Computed values

According to DFT-HSE06, KRbRuO₂Cl₄ [I4̄m2, No. 119] has a calculated smallest direct gap of 3.166 eV.
According to DFT-PBEsol, Cs₂Al₂P₂S [C2/m, No. 12] has a transverse speed of sound in a polycrystal of 2.375 km/s and an elastic Debye temperature of 260.5 K.
At the rVV10 level, VCu₃ [Pm3̄m, No. 221] shows a volume of 13 Å³ per atom.
According to WC, CsCl₂ [C2/m, No. 12] has a calculated smallest direct gap of 2.534 eV.
According to DFT-HSE06, AgP₂ [P2₁/c, No. 14] ((100) in-plane biaxial strain of +2%) has a calculated band gap of 1.4 eV.
At the vdW-DF3-opt2 level, NaZn₂AlS₄ [I4̄2m, No. 121] shows a lowest optical phonon at the zone centre (negative if imaginary) of 82.85 cm⁻¹.
At the DFT (LDA) level, PtAlSn [F-43m] shows a density of states within about 0.2 eV of the Fermi level of 0.345 states/eV per atom, a mean Fermi velocity of 9.662 10⁵ m/s, a shear modulus (Hill average) of 37.69 GPa, a Young's modulus (Hill average) of 103.4 GPa, an elastic constant C11 of 179.5 GPa and an elastic constant C12 of 111.4 GPa.
At the HISS level, Ga₅P₃Sb₂ [R3m, No. 160] ((112̄0) in-plane biaxial strain of +3%) shows a calculated band gap of 0.3 eV.
According to DFT-PBEsol, Ga₄Al₃P₇ [R3m, No. 160] (remark: without LO-TO splitting) has a highest zone-center phonon frequency of 462 cm⁻¹.
At the DFT-HSE06 level, HfCu₆Ga [P4/mmm, No. 123] (with the lattice vectors of HfRh₆Ga) shows a density of states within about 0.2 eV of the Fermi level of 0.395 states/eV per atom.
According to r2SCAN+rVV10, ScRuPtSn [I-4m2] has a formation energy of -0.8 eV per atom.
At the DFT (LDA) level, GePb₂Te₃ [P3̄m1, No. 164] (pressurized to 4 GPa) shows a lowest optical phonon at the zone centre (negative if imaginary) of 40.91 cm⁻¹.
At the DFT-PBEsol level, SrPdO₃ [P6₃22, No. 182] shows an elastic constant C13 of 65.33 GPa, an elastic constant C33 of 266.1 GPa, an elastic constant C44 of 46.62 GPa, a Poisson's ratio (Hill average) of 0.312, a longitudinal speed of sound in a polycrystal of 5.342 km/s and a transverse speed of sound in a polycrystal of 2.790 km/s.
At the DFT-r2SCAN level, stannite Cu₂HgSiTe₄ [I4̄2m, No. 121] ((110) in-plane biaxial strain of +1%) shows a strain normal to the (110) plane of -0.729 %.
According to MACE-MPA-0 (machine-learned potential), LaLuCu₂O₂Te₂ [P4mm, No. 99] (remark: without LO-TO splitting) has a highest zone-center phonon frequency of 411 cm⁻¹.
At the BLYP level, SiGe [R3, No. 146] (pressurized to 5 GPa) shows a volume of 20 Å³ per atom.
According to DFT-PBEsol, RbKO [R3̄m, No. 166] (remark: doubtful) has a hole mass (harmonic mean over directions) of 3.503 m_e.
At the MACE-MPA-0 (machine-learned potential) level, Ti₆TaMoGe₄ [C2/m, No. 12] shows a shear modulus (Hill average) of 58.63 GPa, a Young's modulus (Hill average) of 156.0 GPa, a highest zone-centre vibration of the computed cell of 276.6 cm⁻¹, an energy of mixing from Ti3MoGe2 and Ti3TaGe2 in the Cmmm structure of 7.400 meV/atom, a Poisson's ratio (Hill average) of 0.330 and a longitudinal speed of sound in a polycrystal of 5.556 km/s.
According to r2SCAN+D3(BJ), AuGaTe₂ [P1, No. 1] ((001) in-plane biaxial strain of +1%) has a volume of 30 Å³ per atom.
According to DFT (LDA), CaNi₂Ga [P6₃/mmc, No. 194] has a density of states within about 0.2 eV of the Fermi level of 0.577 states/eV per atom.
According to B3LYP, Cu2SiS3 [Cmc21] (+2% uniaxial strain along [100], other dimensions held) has a calculated band gap of 2.7 eV. In the lab, unstrained Cu2SiS3 (Cc) shows a band gap of 2.56 eV (powder).
At the mTASK level, CsGeTlCl6 [P312] shows a mean electron effective mass of 3.59 electron masses.
According to DFT-PBEsol, In₂CuSn [Pm, No. 6] has a formation energy of 0.1 eV per atom.
At the PET-OMat-S (machine-learned potential) level, MoInO4 [Cmmm] shows a shear modulus (Hill average) of 76.50 GPa, a Young's modulus (Hill average) of 200.5 GPa, a Poisson's ratio (Hill average) of 0.310, a longitudinal speed of sound in a polycrystal of 6.758 km/s, a transverse speed of sound in a polycrystal of 3.543 km/s and an elastic Debye temperature of 508.6 K.